Computed values

O9 Pb3 Ti2 Zr1 [Pm], strontium-for-lead substitution (8-fold site), site fraction 1/6 by PBEsol → calculated widest band gap in the vicinity of the Fermi level 2.184 eV, calculated energy of the lowest unoccupied state relative to the highest occupied state 2.184 eV
bcc elemental rubidium by PBEsol → a 5.537 Å, mass density 1.672 g/cm3, mean nearest-neighbour (NN) spacing 4.795 Å, avg. distance from Rb to its 8 NNs 4.795 Å [observed: a = 5.59 Å (12 K), density 1.53 g/cm³ (cubic)]
Fe1 Ni2 Pt1 [Pmmm] by EAM (force field) → incompressibility 188 GPa
B1 lithium chloride(110) slab, d$_{slab}$ = 8.9 Å by PBEsol → VBM depth below vacuum 6.6 eV
Ba1 La1 O6 Ru1 Sr1 [R3] by PBEsol → average volume per atom 15 Å^3/atom
GST-124 (GeSb$_2$Te$_4$) [R-3m] by PBEsol → a 4.245 Å, unit-cell edge length c 38.82 Å, mass density 6.798 g/cm3, mean nearest-neighbour (NN) spacing 2.980 Å, shortest interatomic distance 2.932 Å [observed: a = 4.25, c = 41 Å (selected-area electron diffraction), density 6.467 g/cm³ (stable, layered, calculated from lattice parameters)]
cobalt metal (Co), (111) film, film thickness ~14 Å by LDA (VWN) → magnetization M 1.6 Bohr magnetons per atom
AgInSn [P3m1], (11-20) surface, 5.2 Å film by PBEsol (remark: doubtful) → density of electronic states g(E) within roughly 0.2 eV on either side of the Fermi level 0.400 states/eV per atom